| Compound | Space group | System | Functional | Remark | Highest zone-center phonon [cm⁻¹] | measured |
|---|---|---|---|---|---|---|
| HfTa2NbC4 | Pmmm | - | DFT-PBEsol | without LO-TO splitting | 661 | - |
| ZrRh2Li | P4/mmm, No. 123 | - | MACE-MPA-0 (machine-learned potential) | without LO-TO splitting | 414 | - |
| indium antimonide | - | +3% (111) biaxial strain | DFT (r2SCAN) | without LO-TO splitting | 170 | unstrained InSb (zinc blende, F-43m): highest zone-centre phonon = 180 cm⁻¹ (Raman spectroscopy) |
| Ca3SeTe2 | Immm, No. 71 | - | DFT (r2SCAN) | without LO-TO splitting | 196 | - |
| Nb6V | C2/m, No. 12 | - | MACE-MPA-0 (machine-learned potential) | without LO-TO splitting | 204 | - |
| LiBiO2 | C2/c | - | DFT-PBEsol | without LO-TO splitting | 554 | - |
| BaMgRh2N2 | P4/mmm | - | PET-OMAD-S (machine-learned potential) | without LO-TO splitting | 814 | - |
| BeHg4Te5 | I-4 | - | PET-OMAD-S+D3(BJ) (machine-learned potential) | without LO-TO splitting | 450 | - |
| WSiGe | P3_212, No. 153 | - | BEEF-vdW | without LO-TO splitting | 350 | - |
| silicon ditelluride | Ibam, No. 72 | under biaxial strain of +1.5% in the (001) plane, other dimensions fixed | rVV10 | without LO-TO splitting | 381 | - |
| Tl2O2ClI | Pmm2, No. 25 | +3.6% (001) biaxial strain | r2SCAN+D3(BJ) | without LO-TO splitting | 483 | - |
| Ga5N2As2Sb | R3m, No. 160 | under biaxial strain of +2% in the (0001) plane, other dimensions fixed | DFT (r2SCAN) | without LO-TO splitting | 622 | - |
| TaIr5 | Cmmm, No. 65 | - | DFT-PBEsol | without LO-TO splitting | 209 | - |
| B5N3PAs | Imm2, No. 44 | - | PET-OMat-S (machine-learned potential) | without LO-TO splitting | 976 | - |
| ordered PbSe0.5Te0.5 | I-42d, No. 122 | - | PET-OMat-S (machine-learned potential) | without LO-TO splitting | 117 | - |
| Cd3SeTe2 | Imm2, No. 44 | - | DFT-PBEsol | without LO-TO splitting | 179 | - |
| Ta4Cr3 | I4/mmm, No. 139 | using the Ta4Mo3 cell parameters | DFT (r2SCAN) | without LO-TO splitting | 244 | - |
| white phosphorus | P-1, No. 2 | at a pressure of 1 GPa | PET-MAD-S 1.6+D3(BJ) (machine-learned potential) | without LO-TO splitting | 625 | P (orthorhombic A17 black phosphorus, Cmce) at ambient pressure: highest zone-centre phonon = 467 cm⁻¹ (Raman) |
| ordered Ga0.25Al0.75As | P-3m1, No. 164 | - | SevenNet-l3i5 (machine-learned potential) | without LO-TO splitting | 266 | - |
| Cd4TaNbN6 | C2, No. 5 | - | PET-OMat-S (machine-learned potential) | without LO-TO splitting | 745 | - |
| VIr2Rh | P4/mmm, No. 123 | - | PET-OMAD-S (machine-learned potential) | without LO-TO splitting | 227 | - |
| Cd5Se3Te2 | R3m | +0.75% uniaxial strain along [0001] | DFT-PBEsol | without LO-TO splitting | 189 | - |
| BeCd2Se3 | P3m1, No. 156 | - | DFT-PBEsol | without LO-TO splitting | 538 | - |
| HfTi3Mo2Pt2 | I4mm, No. 107 | +2.4% (110) biaxial strain | hybrid DFT (HSE06) | without LO-TO splitting | 283 | - |
| As2CuO4 | P4/ncc, No. 130 | - | SevenNet-0 (machine-learned potential) | not the ground state; without LO-TO splitting | 613 | As2CuO4 (P42/mbc): highest zone-centre phonon = 810 cm⁻¹ (micro-Raman) |
| TiPt2Ni | P4/mmm, No. 123 | - | optPBE-vdW | without LO-TO splitting | 206 | - |
| HfWNb2C4 | Pmmm | - | DFT-PBEsol | without LO-TO splitting | 671 | - |
| NaAcSbH | P-6m2, No. 187 | - | rVV10 | without LO-TO splitting | 810 | - |
| YScGa2N4 | P4mm, No. 99 | using the YScIn2N4 cell parameters | LC-ωPBE | doubtful: this method may have relaxed the cell to another structure than the given one; without LO-TO splitting | 817 | - |
| PbSi5C6 | Pmm2, No. 25 | - | DFT (r2SCAN) | without LO-TO splitting | 892 | - |
| Ba2CuO2F2 | I4/mmm | +3.6% shear strain between [110] and [001] | SevenNet-l3i5 (machine-learned potential) | doubtful: the differences between the cells may be largely numerical noise or rounding; without LO-TO splitting | 469 | - |
| Ti2TaAl5 | Pmmm, No. 47 | - | MACE-MPA-0 (machine-learned potential) | without LO-TO splitting | 332 | - |